First-principles data

crystal  symmetry  case  theory  remark  result  expt.
LiOH  P4/nmm  -2.4% uniaxial strain along [110]  PBE+D3(BJ)  doubtful  lattice constant c 4.115 Å  unstrained LiOH (PH4I type (B10), P4/nmm): a = 3.55, c = 4.33 Å
GaAlNAs  Cm  -  PBEsol  -  density of states within about 0.2 eV of the Fermi level 0.159 states/eV per atom  -
LiTaO3  R-3c  at 16 GPa  PBE  -  volume 10.0 Å³/atom  LiTaO3 (R3c) at ambient pressure: volume = 10.57 Å³/atom (293 K, diffraction)
La3AgGeS7  P63  -  r2SCAN  -  lattice constant a 10.49 Å; lattice constant c 5.875 Å; density 4.874 g/cm³; mean distance to the nearest neighbour 2.469 Å; shortest distance from Ag to its first shell of neighbours 2.448 Å; longest distance from Ag to its first shell of neighbours 2.448 Å  a = 10.36 Å (hexagonal), density = 4.966 g/cm³ (hexagonal, X-ray density)
3R-MoS2  -  (0001) biaxial strain, ε = -1%  PBE+D3(BJ)  -  hole mass (harmonic mean over directions) 0.738 m_e; energy relative to the unstrained cell 3.312 meV/atom; mean in-plane stress, positive in tension -2.931 GPa  unstrained MoS2 (2H, P63/mmc): hole mass = 0.8 m_e (in the basal plane, 20 K, ARPES)
Sc4In2BN7  Imm2  -  PBE  -  volume 11.6 Å³/atom  -
O3-type CoNaO2  -  uniaxial strain ε = +1.6% along [1-100]  r2SCAN  -  lattice constant a 2.917 Å; lattice constant c 15.38 Å; density 5.057 g/cm³; mean distance to the nearest neighbour 2.028 Å; shortest distance from Co to its first shell of neighbours 1.937 Å; longest distance from Co to its first shell of neighbours 1.951 Å  unstrained CoNaO2 (O3-type layered, R-3m): a = 2.886, c = 15.587 Å (300 K, hexagonal setting, synchrotron powder XRD)
ZrPtGe  F-43m  -  GLLB-SC  -  theoretical smallest direct gap 2.288 eV  -
ordered Ge2.5Si0.5C  R3m  (0001) in-plane biaxial strain of +2%, no out-of-plane cell relaxation  PBEsol  -  mean distance to the nearest neighbour 2.138 Å; shortest distance from C to its first shell of neighbours 1.987 Å; longest distance from C to its first shell of neighbours 2.190 Å  -
Mo2GaLiO8  P-1  (010) in-plane biaxial strain of -3.6%, no out-of-plane cell relaxation  r2SCAN  -  mean distance to the nearest neighbour 1.788 Å; shortest distance from Li to its first shell of neighbours 1.905 Å; longest distance from Li to its first shell of neighbours 2.136 Å  -
1T-ZrSe2  P-3m1  -  GW (G₀W₀@PBE)  -  theoretical band gap 0.87 eV  band gap = 1.12 eV (single crystal, optical absorption)
CdLi3  Fm-3m  -  r2SCAN  -  density of states within about 0.2 eV of the Fermi level 0.433 states/eV per atom; mean Fermi velocity 8.237 10⁵ m/s; shear modulus (Hill average) 8.45 GPa; Young's modulus (Hill average) 22.62 GPa; elastic constant C11 26.01 GPa; elastic constant C12 21.88 GPa  -